DFT results

BaEuAl8 [Cmmm, #65]
functional: PET-OMat-S (machine-learned potential)
volume per atom: 22.5 Å³ per atom

Ni3Cu3Sn2 [Pmm2, #25], biaxially strained by +3% in the (100) plane
functional: DFT (r2SCAN)
lattice parameter along the a axis: 4.154 Å
length of lattice vector b: 5.538 Å
c: 4.747 Å
volumetric mass density: 9.188 g/cm3
avg. NN distance r_NN: 2.580 Å
d_min(Ni–first shell): 2.560 Å

Pd5PbSn [R3m, #160]
functional: DFT (PBE)
lattice parameter along the a axis: 4.562 Å
c: 21.48 Å
volumetric mass density: 11.04 g/cm3
avg. NN distance r_NN: 2.685 Å

LiCdVO4 [P4322, #95]
functional: DFT (r2SCAN)
magnetic moment per atom: 0.00 μB/atom

SnSSe [C2/m, #12], uniaxial strain ε = -0.75% along [010]
functional: PBE+D3(BJ)
lattice parameter along the a axis: 13.51 Å
length of lattice vector b: 3.731 Å
c: 6.503 Å
volumetric mass density: 5.300 g/cm3
avg. NN distance r_NN: 2.630 Å
d_min(Se–first shell): 2.710 Å

CsKAgScCl6 [F-43m, #216]
functional: r2SCAN+rVV10
computed min. direct gap: 3.526 eV

In3GaBi4 [Cm, #8]
functional: DFT (PBE)
mean bond length between the Bi site and its 4 nearest neighbours: 2.926 Å

θ-TaN [P-6m2], +2.4% biaxial strain in the (0001) plane, other dimensions held
functional: MACE-MPA-0 (machine-learned potential)
remark: without LO-TO splitting
highest optical phonon frequency at Γ: 388 cm^-1

NbCoAs [Pnma, #62]
functional: DFT (PBE)
enthalpy of formation: -0.52 eV per atom

ScBN2 [R3m, #160]
functional: DFT (PBE)
electron band mass: 1.38 m₀

wurtzite GaN
functional: B3LYP
computed min. direct gap: 3.381 eV
experiment: band gap 3.4 eV (wurtzite, optical)

Se [P21/c], -1% biaxial strain in the (001) plane
functional: HSE06@PBE
computed min. direct gap: 1.930 eV
experiment: unstrained Se (β, P21/c): band gap 1.74 eV

AuIn [Fm-3m, #225]
functional: PET-OMat-S (machine-learned potential)
energy relative to the P4/mmm phase: -57.46 meV/atom

PdCo2Pt3Ni2 [P4mm, #99]
functional: RPBE
density of electronic states g(E) within roughly 0.2 eV on either side of the Fermi level: 1.300 states/eV per atom
near-E_F spin polarization: -67.95 %
maximum site-projected spin moment: 1.999 μB

Sc3Al2BN6 [P3m1, #156]
functional: rSCAN
directional harmonic mean hole mass ⟨1/m_h*⟩⁻¹: 1.811 m₀

Ti3V2CN4 [R3m], at 3 GPa
functional: DFT (PBEsol)
volume per atom: 9.0 Å³ per atom

Fe7Pt8Pd [Cmmm, #65]
functional: DFT (PBEsol)
magnetic moment per atom: 1.44 μB/atom

Ti6TaVC4 [Cm, #8], at 3 GPa
functional: DFT (PBE)
longest Ti–X distance (X = first-shell neighbor): 2.122 Å
(V − V_0)/V_0: -1.904 %

KZn2Ga2 [P4/nmm]
functional: rSCAN
density of electronic states g(E) within roughly 0.2 eV on either side of the Fermi level: 0.434 states/eV per atom

HgZnSe2 [P3m1, #156], uniaxial strain ε = +1% along [0001]
functional: DFT (PBEsol)
energy relative to the unstrained structure: 0.617 meV/atom
σ_uniaxial (tensile > 0): 0.805 GPa

TiSiC2 [R3m, #160], uniaxial strain ε = -1.6% along [0001]
functional: DFT (PBEsol)
avg. transverse strain ε_T: 0.375 %

KHV2O6 [R3, #146]
functional: B3LYP
computed min. direct gap: 3.959 eV

Nb3SnS8 [P-4m2, #115]
functional: PET-OMat-S (machine-learned potential)
enthalpy of formation: -0.52 eV per atom

MgPbSe2 [P3m1, #156]
functional: revPBE
volume per atom: 33.9 Å³ per atom